First-principles data

ReAsBr [#216] was studied in HSE06, where its calculated smallest direct gap equals 1.24 eV.
Be₁₅Rh₂Li₂ [#166] was studied in PBE, where its incompressibility equals 98 GPa.
CoNiBa₂O₆ [#166] was studied in r2SCAN, where its calculated density equals 6.44 g cm⁻³, its formation energy with respect to competing phases equals 81 meV atom⁻¹ and its cohesion energy equals 4.97 eV per atom.
Within PBE, phosphoric anhydride [#199] is found to have a ΔH_f of -1.91 eV per atom. Experiment gives P4O10 (phase not stated) a formation enthalpy of -713.2 kcal/mol (298 K, relative to white phosphorus).
AlBeLa [#187] was studied in PBE, where its calculated density equals 4.28 g cm⁻³, its formation energy with respect to competing phases equals 193 meV atom⁻¹, its cohesion energy equals 3.92 eV per atom and its D(E_F) equals 1.02 per eV per atom.
cubic caesium perchlorate was studied in HSE06, where its mean atomic volume equals 21.7 A^3/atom. In experiments on it, the volume is 21.01 Å³/atom (diffraction).
Within r2SCAN, Th3MnBi4N2 [P4/nmm] is found to have a calculated energy band gap of 0.00 eV.
NbSeCl [#164] was studied in vdW-DF-cx, where its calculated density equals 5.61 g cm⁻³.
Within r2SCAN, PbPt₂Gd₂ [#127] is found to have a maximum local moment m_max of 7.04 Bohr magnetons, a magnetic polarization J of 0.00 T, an absolute value of the spin polarization at E_F of 0.0 % and an energy of the lowest non-ferromagnetic order relative to the ferromagnetic state of -5 meV per magnetic atom.
Within r2SCAN+U, MgV2O4 [Imma] is found to have a ΔH_f of -2.63 eV per atom.
Within r2SCAN, Cr₂ZnTeSe₃ [#166] is found to have a ΔH_f of -0.75 eV per atom.
CsYW2O8 [P-3m1] was studied in HSE06, where its ΔH_f equals -2.59 eV per atom.